DFT results

| formula | theory | volume per atom [Å3/atom] | measured |
|---|---|---|---|
| rosiaite-type CaSb2O6 | PET-OMAD-S (machine-learned potential) | 13.4 | volume = 13.27 Å³/atom (294 K, diffraction) |